First-principles data

At the PBEsol level, the (101) surface of Rh2Co3 [I4/mmm] (7.7 Å film) shows an electronic density of states near the Fermi level (within about 0.2 eV) of 1.534 states/eV per atom, a spin polarisation in the vicinity of the Fermi level of -25.36 % and a largest local magnetic moment (spin contribution) of 1.921 μ_B. According to r2SCAN, As(S) (site 2 of 3) in Zn₈S₃Se₂Te₃ [Pm] (sublattice concentration 1/6) has a lattice constant a of 7.043 angstrom, a unit-cell edge length b of 4.070 angstrom, a c lattice constant of 13.41 angstrom, a mean distance between the dopant and its 4 nearest neighbours of 2.408 angstrom and a lattice volume change on a per-atom basis of 0.682 %. At the PBEsol level, the CsAlSe₂ (110) surface [Ama2] (8.3 Å thick film) shows a surface energy per unit area of 0.45 J m-2. According to SevenNet-l3i5 (machine-learned potential), Fe₆Ga₂Al [C2/m] has an atomic volume of 12.5 Å^3/atom. At the LDA (VWN) level, Ta₅Nb [R-3m] shows a theoretical band gap E_g of 0.00 eV. According to EAM (force field), the CoPtNi₃ (11-20) surface [R3m] (5.1 Å thick film) has a surface energy per unit area of 2.28 J m-2. At the r²SCAN+SOC level, the Ti₅AlPb₂ (101) surface [I4/mcm] (9.3 Å thick film) shows a work function φ of 3.88 eV. According to HISS, Hf₂NiAsP [P6₃/mmc] has a theoretical band gap E_g of 0.00 eV. At the r2SCAN level, La₄N₂O₃ [C2/m] shows a heat of formation of -2.63 eV/atom. At the N12 level, the InTaO₄ (001) surface [C2/m] (13.2 Å thick film) shows a VBM depth below vacuum of 8.25 eV. At the r2SCAN level, Ni(Sn) in Ruddlesden-Popper Ba₂SnO₄ (sublattice concentration 1/5) shows a lattice constant a of 4.113 angstrom, a c lattice constant of 13.26 angstrom, a mean distance between the dopant and its 6 nearest neighbours of 1.950 angstrom and a lattice volume change on a per-atom basis of -2.566 %. According to optPBE-vdW, Cu substituting for Pt (site 1 of 2) in Ba6Pt2PdAu [R3] (1 in 6) (remark: doubtful: it includes the strain energy of another functional's geometry) has a ΔE_sub of 1.77 eV. According to PBEsol, the (11-20) surface of FeCo3Ni4 [R3m] (4.9 Å film) has a mean nearest-neighbour (NN) spacing of 2.357 angstrom, a film thickness (nucleus to nucleus) of 3.729 angstrom and a shortest interatomic distance d_min of 2.341 angstrom. At the AK13 level, Li₃Al₂GaO₆ [C2/m] shows a theoretical band gap E_g of 6.56 eV. At the PBEsol level, Pt substituting for Pd (next to 5 Mn and 9 Pd) in Mn2Pd3 [I4/mmm] (16.7% Pt) (remark: not the ground state; doubtful: the cells may differ in a second way, such as a distortion that only some of them made, so their differences needn't come from the stated change) shows an electronic density of states near the Fermi level (within about 0.4 eV) of 0.606 states/eV per atom and a spin polarisation in the vicinity of the Fermi level of 4.92 %. At the PBEsol+DMFT level, Pb substituting for Si (site 3 of 3) in Fe11Si5 [Pm-3m] (1 in 10) shows a largest paramagnetic-state d-shell local moment at long times of 2.380 μ_B and a maximum instantaneous local moment of a d shell of 2.627 μ_B. At the PBEsol level, Cd(Cu) in CsK₄CuO₂Se [P4/mmm] (sublattice concentration 1/4) (remark: doubtful: the moment doesn't fit the electron count, so bands are partly filled on this k-mesh) shows a total spin moment m_s of the cell of 0.750 μ_B and a largest local magnetic moment (spin contribution) of 0.067 μ_B. At the optB88-vdW level, Li(Mg) (next to 1 Au, 8 Mg and 3 Pt) in Mg₇Pt₂Au₂ [Imm2] (Li doping level: 2.86%) shows an electronic density of states near the Fermi level (within about 0.4 eV) of 0.338 states/eV per atom. At the r2SCAN level, AuCuZn2 [Pmmn] shows an atomic volume of 14.1 Å^3/atom. When AuCuZn2 (Fm-3m) is measured, the volume is 14.26 Å³/atom (diffraction). At the PBEsol level, a neutral In interstitial in In9Sn2Bi [P4/mmm] (24-atom cell) shows an electronic density of states near the Fermi level (within about 0.4 eV) of 0.475 states/eV per atom. According to r2SCAN, the SrScPt₂Ga₂ (11-20) surface [P-3m1] (8.8 Å thick film) has a theoretical band gap E_g of 0.00 eV. According to MACE-MPA-0 (machine-learned potential), a neutral Ir vacancy (site 1 of 3) in Sr2Ir4AlGe3 [P-4m2] (30-atom cell, from the pure elements) has an E_form of 1.49 eV. According to MACE-MPA-0+D3(BJ) (machine-learned potential), the MgAg₂SiS₄ (100) surface [I-42m] (8.2 Å thick film) has a surface energy per unit area of 1.11 J m-2. According to HSE06, the (100) surface of SrMg2AuGa [I4mm] (4.4 Å film) (remark: doubtful: it includes the strain energy of another functional's geometry) has a surface energy per unit area of 0.80 J m-2.